Simulation summary

compound  space group  system  theory  remark  result  measured
ilmenite-type cadmium metastannate  -  Re-for-Cd substitution, 1 out of 8  r²SCAN  doubtful  maximum site-projected spin moment 1.718 μB  -
tetragonal Pd7AlGe2  I4/mmm  (100) facet, 4.0 Å slab  HSE  -  work function 4.57 eV  -
tetragonal NbVCo2  P4/mmm  -  N12  doubtful: it includes the strain energy of another functional's geometry  formation enthalpy -0.13 eV atom⁻¹  -
Co3RhPt2Al8  Cm  -  GGA-PBEsol  -  electronic density of states near the Fermi level (within about 0.4 eV) 0.385 states/eV per atom; energy of mixing ΔE_mix (reference states: Co2PtAl4 and Rh2PtAl4, both in space group R-3m) 4.172 meV per atom  -
Pd3Te8  R-3  -  r2SCAN+SOC  -  electronic density of states near the Fermi level (within about 0.4 eV) 0.507 states/eV per atom  -
tetragonal PdCuZnAl  P4mm  (110) facet, 10.7 Å slab  GGA-PBEsol  -  surface energy 1.37 J m-2  -
monoclinic Sr3Au2SnPb3  Cm  -  MACE-MPA-0 (machine-learned potential)  -  νH 0.323; isotropic aggregate VP 2.404 km s⁻¹; transverse acoustic velocity vT in polycrystalline form 1.229 km s⁻¹; θD from elastic constants 129.9 K  -
Hf6RuIn2  P-62m  neutral Ru-on-Hf antisite (14-fold site), 27-atom cell  HISS  -  electronic density of states near the Fermi level (within about 0.4 eV) 0.545 states/eV per atom  -
rhombohedral YAgOSe  R-3m  (11-20) facet, 7.9 Å slab  r2SCAN+rVV10  -  electron affinity 3.82 eV  -
Ta4CdRh11  Amm2  close pair  r²SCAN  -  electronic density of states near the Fermi level (within about 0.4 eV) 0.528 states/eV per atom  -
monoclinic MgCd3Zn2Te2Se4  Cm  -  HSE  -  energy of mixing ΔE_mix (reference states: MgCd3Zn2Se6 and MgCd3Zn2Te6, both in space group Cm) 14.45 meV per atom  -
Mg2CoAl3  P63/mmc  neutral Mg vacancy, 36-atom cell, from the pure elements  r2SCAN-L  doubtful: it includes the strain energy of another functional's geometry  ΔEf 1.60 eV  -
KH3Cu2P2O8F2  C2/m  neutral O vacancy (site 2 of 3), 36-atom cell  HISS  doubtful  calculated largest energy gap near the Fermi level 3.679 eV  -
rhombohedral Bi2Se2Te  R3m  two-dimensional structure, 1-layer slab  DFT-LDA  -  calculated minimum vertical band gap 1.223 eV  bulk Bi2Se2Te (alloy, R-3m): band gap 0.25 eV (ARPES at 10-80 K)
tetragonal Ta2AuAl  P4mm  (110) facet, 4.0 Å slab  MACE-MPA-0 (machine-learned potential)  -  surface energy 1.76 J m-2  -
SrAg3Ga2  C2/m  -  GGA-PBEsol  -  average volume per atom 20.7 Å³ per atom  -
cubic V12As3P  Fm-3  -  GGA-PBEsol  -  electronic density of states near the Fermi level (within about 0.4 eV) 0.788 states/eV per atom; energy of mixing ΔE_mix (reference states: V3P and V3As, both in space group Pm-3n) 2.391 meV per atom  -
trigonal Mg2Zn4S5Te  P3  neutral Zn antisite on the Mg site (4-fold site), 36-atom supercell, elemental reference states  r²SCAN  -  ΔEf 1.41 eV  -
trigonal Ni4Ag3In3  P-3m1  neutral In antisite on the Ag site (11-fold site), 30-atom supercell, elemental reference states  HSE  doubtful: it includes the strain energy of another functional's geometry  ΔEf -0.87 eV  -
monoclinic AgC2O2  P21/c  -  GGA-PBEsol  -  Hill shear modulus 8.71 GPa; Hill Young's modulus EH 23.07 GPa; νH 0.324  -
orthorhombic GaAl2As3  Pmn21  (100) facet, 4.0 Å slab  optB86b-vdW  doubtful: it includes the strain energy of another functional's geometry  surface energy 0.73 J m-2  -
monoclinic Mn3Fe9Co2Ni  Cm  -  r²SCAN  -  calculated bandgap energy 0.00 eV  -
cubic strontium indium oxide (SrIn2O4)  Fd-3m  H-for-O substitution, 1 out of 16  MACE-MPA-0 (machine-learned potential)  -  energy of substitution 3.86 eV  -
tetragonal cadmium silicon diphosphide (CdSiP2)  I-42d  Gd-for-Cd substitution, 1 out of 8  HSE  doubtful  net magnetic moment of the simulation cell (spin only) 7.75 μB; maximum site-projected spin moment 7.189 μB  -